Calculated properties

formula	symmetry	case	theory	remark	result	experimental value
CaAuAs	P$\bar{6}$2m	-	r²SCAN	doubtful	density of states within about 0.2 eV of the Fermi level 0.090 states/eV per atom; energy relative to the P-6m2 structure 31.50 meV/atom	-
Na$_{2}$SrMnP$_{2}$O$_{8}$	P$\bar{3}$m1	on the lattice of Na2BaMnP2O8	PBEsol	-	computed band gap 2.22 eV	-
MnNi5Cu6	Immm	at 6 GPa	r²SCAN	-	lattice constant a 3.504 Å; lattice constant b 7.068 Å; lattice constant c 10.52 Å; density 9.297 g/cm³; mean distance to the nearest neighbour 2.456 Å; shortest distance from Ni to its first shell of neighbours 2.447 Å	-
lead(IV) oxide (PbO$_{2}$)	I4$_{1}$/amd	+2% biaxial strain in the (100) plane	MACE-MPA-0 (machine-learned potential)	-	volume 17.1 Å³ per atom	unstrained PbO2 (P42/mnm): volume = 13.88 Å³/atom (diffraction)
ordered Sc$_{0.4}$In$_{0.4}$Ga$_{0.2}$N	R$\bar{3}$m	-	PBEsol0	-	bulk modulus 224 GPa	-
MgTi$_{3}$Fe$_{4}$	R$\bar{3}$m	-	v2-sregTM	doubtful	magnetic moment 0.22 μB per atom	-
AgNa$_{4}$Cl$_{5}$	Immm	-	r²SCAN	-	elastic Debye temperature 273.9 K	-
ZrCu$_{4}$Al$_{8}$	I4/mmm	-	PET-OMat-S (machine-learned potential)	-	lowest optical phonon at the zone centre (negative if imaginary) 66.04 cm⁻¹	-